Calculated properties

MoNiSi (P-62m) was studied in DFT-r2SCAN, where its volume per atom equals 12.6 Å^3/atom. Li2DyVO4 (Cmmm) was studied in DFT-r2SCAN (remark: 4f moments left out), where its maximum local moment m_max equals 1.40 Bohr magnetons, its magnetisation μ_0M equals 0.00 T and its FM stabilisation energy against the most favourable competing order equals -79 meV per magnetic atom. Within r2SCAN+U, Li3Ni4Al3O10 (Pm) is found to have a mass per unit volume of 4.77 g/cm³ and an E_compound − E_competing phases of 48 meV/atom. KBaYF6 (F-43m) was studied in DFT-r2SCAN, where its volume per atom equals 23.4 Å^3/atom. Within DFT-r2SCAN, Lu2HgF8 (C2/m) is found to have an E_compound − E_competing phases of 52 meV/atom. Within DFT-PBE, CeGdAl2O6 (Pmc21) is found to have a B_0 of 180 GPa. Fe2OF3 (P-1) was studied in r2SCAN+U, where its magnetization M equals 0.17 μB per atom. Ca2PtH4 (I4/mmm) was studied in DFT-r2SCAN, where its magnetization M equals 0.00 μB per atom. Within r2SCAN+U+rVV10, LiMnVI6 (P312) (remark: the magnetic order is undecided) is found to have a maximum local moment m_max of 4.60 Bohr magnetons, a magnetisation μ_0M of 0.28 T and a FM stabilisation energy against the most favourable competing order of 0.0 meV per magnetic atom. Within DFT-r2SCAN, Sc7Mg3Zr2Si8 (P2/m) is found to have a mass per unit volume of 3.53 g/cm³, an E_compound − E_competing phases of 20 meV/atom, a cohesive energy of 4.84 eV atom⁻¹ and an electronic DOS g(E_F) of 0.48 per eV per atom. Within r2SCAN with independent particles and HSE06's gap, at long wavelengths, GeMo2Si3N8 (P3m1) (gap: HSE06, wavelength: 589, thickness: 500) is found to have a zero-frequency IPA refractive index n(0) of 2.72 and a Δn(ω→0) in the IPA of 0.472. Within DFT-HSE06, PbAs2O6 (P-31m) is found to have a ΔE_f of -1.28 eV atom⁻¹. Within r2SCAN+rVV10, NaTi2VO6 (Cmcm) is found to have a calculated E_g (direct) of 0.75 eV. Within HSEsol, BaAl2Te4 (P4/nbm) is found to have a calculated energy band gap of 2.23 eV. Ba2LaTaO6 (C2/m) was studied in DFT-PBE, where its magnetization M equals 0.00 μB per atom. As measured, SrZrO3 (Pnma) has a volume of 13.79 Å³/atom (diffraction). SrZrO3 (Pnma) was studied in DFT-PBE, where its volume per atom equals 14.1 Å^3/atom.